## zinc-blende ZnS [F-43m], at 4.5 GPa
WC results
V/N: 18 A^3/atom
measured: ZnS (F-43m) at ambient pressure: volume 19.78 Å³/atom (diffraction)